In experiments on BrFPb (P4/nmm), a = 4.18, c = 7.59 Å. revTPSS gives matlockite-type BrFPb a lattice parameter a of 4.192 angstrom and a unit-cell parameter c of 7.577 angstrom.
Experiment gives CdSiO3 (P21/c) a = 6.946, b = 7.256, c = 15.07 Å (on the paper's own axes). SCAN predicts that CdSiO3 (P21/c) has a lattice parameter a of 6.963 angstrom, a b-axis length of 7.266 angstrom, a unit-cell parameter c of 15.050 angstrom and a beta of 94.86 °.
In the lab, Ba(IO3)2·H2O (C2/c) shows b = 7.981 Å (single crystal, 295 K, single-crystal X-ray diffraction, on the paper's own axes). AM05 gives Ba(IO₃)₂·H₂O (C2/c) a lattice parameter a of 13.402 angstrom, a b-axis length of 8.116 angstrom, a unit-cell parameter c of 8.995 angstrom and a beta of 131.79 °.
In experiments on IrV3 (Pm-3n), a = 4.79 Å (A15). RPBE gives A15 IrV₃ (Pm3̄n) a lattice parameter a of 4.811 angstrom.
As measured, S (R-3) has a = 10.9, c = 4.27 Å (rhombohedral). vdW-DF-cx predicts that rhombohedral S has a lattice parameter a of 10.543 angstrom and a unit-cell parameter c of 4.126 angstrom.
When Cl4Cs2Cu (Pnma) is measured, a = 9.719, b = 7.658, c = 12.358 Å (diffraction, on the paper's own axes). r2SCAN+rVV10 gives Cl₄Cs₂Cu (Pnma) a lattice parameter a of 9.673 angstrom, a b-axis length of 7.490 angstrom and a unit-cell parameter c of 12.200 angstrom.
Experiment gives BBe2 (Fm-3m) a = 4.672 Å (CaF2 type). hybrid DFT (HSE06) gives antifluorite BBe₂ (Fm3̄m) a lattice parameter a of 4.560 angstrom.
In the lab, Yb2CdS4 (Fd-3m) shows a = 11.068 Å (spinel). rVV10 predicts that Yb2CdS4 (Fd-3m) has a lattice parameter a of 11.213 angstrom.
In the lab, B4Mn3 (Immm) shows a = 2.96, b = 3.032, c = 12.86 Å (diffraction, on the paper's own axes). vdW-DF-cx gives B₄Mn₃ (Immm) a lattice parameter a of 2.943 angstrom, a b-axis length of 2.954 angstrom and a unit-cell parameter c of 12.603 angstrom.
Measurements on BrInSb2Se4 (C2/m) find a = 20.772, b = 4.002, c = 11.939 Å (293 K, X-ray diffraction, on the paper's own axes). DFT (r2SCAN) predicts that BrInSb₂Se₄ (C2/m) has a lattice parameter a of 21.308 angstrom, a b-axis length of 4.022 angstrom, a unit-cell parameter c of 12.336 angstrom and a beta of 119.38 °.
Measurements on CdI6Tl4 (P4/mnc) find a = 9.229, c = 9.605 Å (293 K, diffraction). DFT (PBE) gives CdI₆Tl₄ (P4/mnc) a lattice parameter a of 9.484 angstrom and a unit-cell parameter c of 9.931 angstrom.
Experiment gives BO4P (I-4) a = 4.332, c = 6.64 Å (high-cristobalite type, X-ray diffraction). MS2 predicts that cristobalite-type BO₄P has a lattice parameter a of 4.347 angstrom and a unit-cell parameter c of 6.625 angstrom.
When Ni3O8V2 (Cmce) is measured, a = 5.932, b = 11.385, c = 8.239 Å (299 K, diffraction, on the paper's own axes). DFT (PBEsol) predicts that kagome-staircase Ni₃O₈V₂ has a lattice parameter a of 5.810 angstrom, a b-axis length of 11.316 angstrom and a unit-cell parameter c of 8.123 angstrom.
Measurements on BFe2O12P3 (P63/m) find a = 8.031, c = 7.409 Å (hexagonal). LAK gives BFe₂O₁₂P₃ (P6₃/m) a lattice parameter a of 8.044 angstrom and a unit-cell parameter c of 7.445 angstrom.
Experiment gives LuPrSe3 (Cmcm) a = 4.005, b = 12.996, c = 9.865 Å (193 K, diffraction, on the paper's own axes). HSE06+D3 predicts that LuPrSe₃ (Cmcm) has a lattice parameter a of 3.981 angstrom, a b-axis length of 12.869 angstrom and a unit-cell parameter c of 9.832 angstrom.
Experiment gives In2S5Zn2 (R3m) a = 3.85, c = 46.27 Å (diffraction). MS2 predicts that In₂S₅Zn₂ (R3m) has a lattice parameter a of 3.869 angstrom and a unit-cell parameter c of 45.793 angstrom.
When BaMoO4 (I41/a) is measured, a = 5.58, c = 12.82 Å (tetragonal). B3LYP gives scheelite-type BaMoO₄ a lattice parameter a of 5.682 angstrom and a unit-cell parameter c of 12.956 angstrom.
PBE+D3 gives CdGe₂Na₂Se₆ (Cc) a lattice parameter a of 7.489 angstrom, a b-axis length of 13.216 angstrom, a unit-cell parameter c of 12.059 angstrom and a beta of 98.42 °.
As measured, ZrSi (Pnma) has a = 6.968, b = 3.778, c = 5.291 Å (diffraction, on the paper's own axes). revPBE+D3 gives α-ZrSi (Pnma) a lattice parameter a of 6.887 angstrom, a b-axis length of 3.737 angstrom and a unit-cell parameter c of 5.242 angstrom.
Experimentally, GdO4V (I41/amd) has a = 7.218, c = 6.356 Å (zircon, X-ray powder diffraction). AM05 gives zircon-type GdO₄V a lattice parameter a of 7.208 angstrom and a unit-cell parameter c of 6.297 angstrom.
When CV2 (Pbcn) is measured, a = 4.567, b = 5.744, c = 5.026 Å (diffraction, on the paper's own axes). HSEsol predicts that CV₂ (Pbcn) has a lattice parameter a of 4.418 angstrom, a b-axis length of 5.719 angstrom and a unit-cell parameter c of 4.908 angstrom.
As measured, CaO6Sr2W (P21/c) has a = 5.77, b = 5.854 Å (powder X-ray diffraction, on the paper's own axes). DFT (r2SCAN) predicts that CaO₆Sr₂W (P2₁/c) has a lattice parameter a of 5.760 angstrom, a b-axis length of 5.874 angstrom, a unit-cell parameter c of 10.027 angstrom and a beta of 125.24 °.
Measurements on P2Ru (Pnnm) find a = 5.117, b = 5.891, c = 2.871 Å (diffraction, on the paper's own axes). r2SCANh predicts that marcasite P₂Ru has a lattice parameter a of 5.101 angstrom, a b-axis length of 5.888 angstrom and a unit-cell parameter c of 2.880 angstrom.
DFT (r2SCAN) predicts that B33 PdZr has a lattice parameter a of 3.374 angstrom, a b-axis length of 10.415 angstrom and a unit-cell parameter c of 4.335 angstrom.